{"formula": "rhombohedral Mg2LaTaO6", "sg": "R3", "xc": "HSE06", "calculated band-gap energy [eV]": 5.91}
{"formula": "trigonal Ta2SiSeTe", "sg": "P3m1", "case": "ε_[1-100] = -1%, uniaxial", "xc": "rev-vdW-DF2", "electronic DOS in a window of about ±0.2 eV centered on the Fermi energy [states/eV per atom]": 0.266, "strain-induced change in total energy [meV/atom]": 0.888, "stress along the uniaxial loading direction (positive for tension) [GPa]": -1.315}
{"formula": "monoclinic GaAl3P2Sb2", "sg": "Cm", "case": "biaxially strained by +1% in the (001) plane", "xc": "PET-OMat-S (machine-learned potential)", "average volume per atom [A^3/atom]": 25.5}
{"formula": "tetragonal SrCuSb", "sg": "P4/nmm", "xc": "PBEsol", "electronic DOS in a window of about ±0.2 eV centered on the Fermi energy [states/eV per atom]": 0.175, "Poisson's ratio (Voigt–Reuss–Hill average)": 0.263, "speed of sound (longitudinal, polycrystalline) [km s⁻¹]": 3.826, "polycrystalline shear wave velocity [km s⁻¹]": 2.168, "Debye temperature from elastic constants [K]": 246.3, "lab value": "SrCuSb (P63/mmc): longitudinal speed of sound 4.237 km/s (polycrystal, 295 K, ultrasonic pulse), transverse speed of sound 2.5 km/s (polycrystal, 295 K, ultrasonic pulse), Debye temperature 279 K (polycrystal, from elastic constants, from room-temperature ultrasonic sound velocities)"}
{"formula": "Li2Ba2BiSb", "sg": "Imma", "case": "+1% biaxial strain in the (001) plane", "xc": "r²SCAN", "strain-induced change in total energy [meV/atom]": 0.966, "mean in-plane stress σ∥ (positive = tensile) [GPa]": 0.584}
{"formula": "In4NAs3", "sg": "P3m1", "case": "on the lattice of In4NP3", "xc": "PBEsol", "single-crystal elastic constant C33 [GPa]": 157.8, "single-crystal elastic constant C44 [GPa]": 15.05, "Poisson's ratio (Voigt–Reuss–Hill average)": 0.404, "speed of sound (longitudinal, polycrystalline) [km s⁻¹]": 4.283, "polycrystalline shear wave velocity [km s⁻¹]": 1.722, "Debye temperature from elastic constants [K]": 204.9}
{"formula": "monoclinic TaNbAs2P2", "sg": "Pm", "xc": "optB86b-vdW", "remark": "doubtful: it includes the strain energy of another functional's geometry", "heat of formation [eV/atom]": -0.61}
{"formula": "Au2Cu3", "sg": "I4/mmm", "xc": "EAM (force field)", "single-crystal elastic constant C11 [GPa]": 115.3, "single-crystal elastic constant C12 [GPa]": 129.4, "single-crystal elastic constant C13 [GPa]": 126.0, "single-crystal elastic constant C33 [GPa]": 133.3, "single-crystal elastic constant C44 [GPa]": 71.52}
{"formula": "orthorhombic CaMn2C2", "sg": "Fddd", "case": "spin-polarized, FM", "xc": "optB88-vdW", "magnetization M [Bohr magnetons per atom]": 0.31}
{"formula": "monoclinic Ca5S4Se", "sg": "C2/m", "xc": "PBEsol", "remark": "doubtful", "CBM effective mass [m_e]": 0.39}
{"formula": "tetragonal Cs2CuBrCl6", "sg": "I4/mmm", "case": "+4.5% [001]/[100] shear strain", "xc": "HSE06", "calculated Eg (direct) [eV]": 1.556, "hole eff. mass (directional harmonic avg.) [m_e]": 1.018, "strain-induced change in total energy [meV/atom]": 0.060, "shear stress [GPa]": 0.066}
{"formula": "rhombohedral Li6WO6", "sg": "R-3", "case": "same cell size and shape as Li6UO6", "xc": "HSE06", "calculated band-gap energy [eV]": 4.92}
{"formula": "triclinic C16H10ZnN4O2", "sg": "P-1", "case": "at p = 3 GPa", "xc": "DD-RSH-CAM", "calculated band-gap energy [eV]": 4.26}
{"formula": "Y4RuNi3", "sg": "I4/mmm", "case": "+1.5% biaxial strain in the (001) plane", "xc": "r2SCAN+SOC", "electronic DOS in a window of about ±0.4 eV centered on the Fermi energy [states/eV per atom]": 0.614}
{"formula": "Fe7InN2", "sg": "Fm-3m", "case": "+1.5% biaxial strain in the (001) plane, other dimensions held", "xc": "HSE06", "electronic DOS in a window of about ±0.2 eV centered on the Fermi energy [states/eV per atom]": 0.264, "spin polarization around the Fermi energy [%]": -30.12, "highest spin magnetic moment among all atomic sites [μB]": 3.126}
{"formula": "tetragonal Hf2ZrNi4As4", "sg": "I-42m", "xc": "HISS", "calculated band-gap energy [eV]": 0.87}
{"formula": "trigonal cadmium hexafluorozirconate", "sg": "P-31c", "case": "same cell size and shape as ZnZrF6", "xc": "PBEsol", "calculated band-gap energy [eV]": 5.69}
{"formula": "Cu2Ni", "sg": "P-3m1", "xc": "WC", "electronic DOS in a window of about ±0.2 eV centered on the Fermi energy [states/eV per atom]": 0.589, "avg. Fermi velocity vF [10⁵ m/s]": 4.806}
{"formula": "monoclinic TiSeS4", "sg": "P2/m", "case": "-3.6% biaxial strain parallel to (100), zero out-of-plane strain", "xc": "LDA", "strong-absorption onset (α = 10 μm⁻¹) [eV]": 0.911, "589 nm reflectivity [%]": 38.52, "n(589 nm)": 3.463, "imaginary refractive index (589 nm)": 1.617, "n(193 nm)": 0.896, "imaginary refractive index (193 nm)": 2.041}
{"formula": "trigonal CV2", "sg": "P-3m1", "xc": "LDA", "electronic DOS in a window of about ±0.2 eV centered on the Fermi energy [states/eV per atom]": 0.565, "avg. Fermi velocity vF [10⁵ m/s]": 2.113}
{"formula": "orthorhombic Na2SnTe3", "sg": "Cmc21", "xc": "r²SCAN", "mass density [g/cc]": 3.856, "mean nearest-neighbor separation [Å]": 2.867, "length of lattice vector a [Å]": 15.46, "b [Å]": 8.969, "lattice constant c [Å]": 6.801, "average distance from the Na site to its 4 nearest neighbors [Å]": 3.185}
{"formula": "Sr3Al2O6", "sg": "I4/mmm", "xc": "PBEsol", "hole eff. mass (directional harmonic avg.) [m_e]": 1.054}
{"formula": "hexagonal RbZnP", "sg": "P-6m2", "xc": "r²SCAN", "hole eff. mass (directional harmonic avg.) [m_e]": 0.258, "isotropic shear modulus μ (Hill approximation) [GPa]": 27.65, "Young's modulus E in the Hill approximation [GPa]": 67.38, "single-crystal elastic constant C11 [GPa]": 112.1, "single-crystal elastic constant C12 [GPa]": 30.78}
{"formula": "trigonal RbMgBiCl6", "sg": "P312", "xc": "PBEsol+D3(BJ)", "remark": "doubtful: it relaxed to a cell whose proportions differ from the given one's by over 8%", "calculated Eg (direct) [eV]": 3.895}
{"formula": "cubic Pd7Ge", "sg": "Fm-3m", "case": "biaxially strained by -1.2% in the (001) plane", "xc": "PBEsol", "average volume per atom [A^3/atom]": 14.4}
{"formula": "trigonal magnesium hexafluorotitanate", "sg": "P-31c", "case": "ε_[0001] = -3%, uniaxial", "xc": "HSE06", "calculated band-gap energy [eV]": 7.02}
{"formula": "δ-vanadyl phosphate", "xc": "PBEsol", "hole eff. mass (directional harmonic avg.) [m_e]": 3.880}
{"formula": "orthorhombic Hf3Nb3Pt2", "sg": "Pmm2", "case": "ε_[010] = -4.5%, uniaxial", "xc": "rev-vdW-DF2", "electronic DOS in a window of about ±0.2 eV centered on the Fermi energy [states/eV per atom]": 0.644}
{"formula": "FeGe2", "sg": "P42/mnm", "xc": "r²SCAN", "average volume per atom [A^3/atom]": 16.4}
{"formula": "orthorhombic VClBr3", "sg": "Pmn21", "case": "at p = 1 GPa", "xc": "LDA", "electronic DOS in a window of about ±0.2 eV centered on the Fermi energy [states/eV per atom]": 0.912, "spin polarization around the Fermi energy [%]": 100, "highest spin magnetic moment among all atomic sites [μB]": 1.045}
{"formula": "tetragonal CuPTe3", "sg": "P42/mnm", "case": "biaxially strained by -2.25% in the (001) plane", "xc": "HSE06", "calculated band-gap energy [eV]": 0.00}
{"formula": "triclinic FeCo2NiPd", "sg": "P1", "xc": "WC", "remark": "doubtful: it includes the strain energy of another functional's geometry", "ΔE relative to the P-1 ordered structure (80% unlike pairs) [meV/atom]": 4.849}